Computed values

RaAlO6I (P312, no. 149)
functional: MGGAC
CBM effective mass: 0.58 m_0

CuAu-type NiPt
functional: LDA
net magnetic moment μ: 0.42 μ_B/atom
experimental value: Ni0.5Pt0.5 (alloy, Fm-3m): saturation moment per atom 0.22 μB (average moment per atom)

CaSn2 (P21/m, no. 11)
functional: r2SCAN
DOS within ~0.4 eV of E_F: 0.509 states/eV per atom

CoZrF6 (R-3)
functional: LDA
net magnetic moment μ: 0.38 μ_B/atom

Ga5As4Bi (Imm2, no. 44)
functional: r2SCAN
heat of formation: -0.34 eV per atom

ordered TaGe0.5Si1.5 (P4/nmm, no. 129)
functional: PET-OMAD-S (machine-learned potential)
elastic tensor component C44: 141.2 GPa
Poisson's ratio (Hill): 0.242
isotropic aggregate V_P: 5.633 km/s
transverse acoustic velocity v_T in polycrystalline form: 3.288 km/s
θ_D from the mean sound velocity: 442.4 K

LiSnP (P3m1, no. 156)
functional: rev-vdW-DF2
remark: without LO-TO splitting
maximum zone-center phonon frequency (no LO-TO splitting): 296 cm⁻¹

ordered Sn1.5Si0.5Pb3 (R3m, no. 160)
functional: PET-OMat-S (machine-learned potential)
remark: without LO-TO splitting
maximum zone-center phonon frequency (no LO-TO splitting): 254 cm⁻¹

PdAuAgSn2 (P3m1, no. 156)
functional: PBEsol+DMFT
largest lasting magnetic moment of any d shell in the paramagnetic regime: 0.007 μB
maximum equal-time d-shell moment: 0.677 μB
mass enhancement m*/m: 1.005

B2 NiMn (Pm-3m), +3% uniaxial strain along [111]
functional: r2SCAN+rVV10
net magnetic moment μ: 2.41 μ_B/atom

TaInSeCl4 (C2, no. 5)
functional: PBEsol
heat of formation: -1.08 eV per atom

W2ZnSe4 (Fd-3m)
functional: r2SCAN
heat of formation: -0.08 eV per atom